According to HSE06, Hf₃Ni₂Pd (P4/mmm) has a computed bandgap of 0.0 eV.
According to PBEsol, HfN₂Nb₃ (P4mm) has a near-Fermi-level density of states (DOS, window half-width ≈ 0.2 eV) of 0.645 states/eV per atom, a polycrystalline shear modulus in the Voigt-Reuss-Hill approximation of 108.1 GPa, a VRH Young's modulus of 278.6 GPa, a single-crystal elastic constant C11 of 353.6 GPa, a single-crystal elastic constant C12 of 150.3 GPa and a single-crystal elastic constant C13 of 143.7 GPa.
According to MACE-MPA-0 (machine-learned potential), AlSbSeZn (R3m) has a volume of 27 Å3/atom.
According to r2SCAN, Ir₁₀TaTi (Pmmm) (+2% (001) biaxial strain) has a longest center-to-vertex distance in the Ti coordination polyhedron of 2.793 Å and a lattice strain perpendicular to the (001) planes of -1.718 %.
According to r2SCAN, BaCaY4O8 (F-43m) has a computed bandgap of 4.3 eV.
At the TM level, Ti3GeO (Pm-3m) shows a near-Fermi-level density of states (DOS, window half-width ≈ 0.2 eV) of 1.100 states/eV per atom, a spin polarisation near the Fermi level of 3.10 % and a largest local spin magnetic moment μ_spin of 0.566 Bohr magnetons.
According to PBEsol, CoFeMnNi₅ (P4/mmm) has an a of 3.482 Å, a unit-cell edge length c of 7.058 Å, a density of 8.988 g/cm^3 and an average nearest-neighbor distance of 2.461 Å.
According to LDA, NbAs (Cmcm) has a near-Fermi-level density of states (DOS, window half-width ≈ 0.4 eV) of 0.522 states/eV per atom.
At the PBEsol level, C₂CrLa (Amm2) shows an incompressibility of 142 GPa.
At the r2SCAN level, Cd₂Pb₃S₆Sn (P-3m1) (remark: doubtful) shows a m_e* of 0.27 m_0.
At the HSE12 level, C₃Hf₅SiTa (P3m1) shows a computed bandgap of 0.0 eV.
At the PET-OMat-S (machine-learned potential) level, Pt₂SbY (P6₃/mmc) shows a formation enthalpy of -1.0 eV per atom.
At the LDA (VWN) level, Ir₇Sb (Fm-3m) shows a computed bandgap of 0.0 eV.
According to MACE-MPA-0 (machine-learned potential), AlMn₂Ti (P4/mmm) has a formation enthalpy of -0.3 eV per atom.
According to PET-MAD-S 1.6 (machine-learned potential), C₃H₉Br₂IS (C2/c) (at 4 GPa) (remark: without LO-TO splitting) has a maximum zone-center phonon frequency (no LO-TO splitting) of 3220 cm⁻¹.
According to rev-vdW-DF2, GaCl2 (Cm) (remark: doubtful: it relaxed to a cell whose proportions differ from the given one's by over 8%) has a volume of 28 Å3/atom. Measurements on GaCl2 (Pnna) find a volume of 27.92 Å³/atom (diffraction).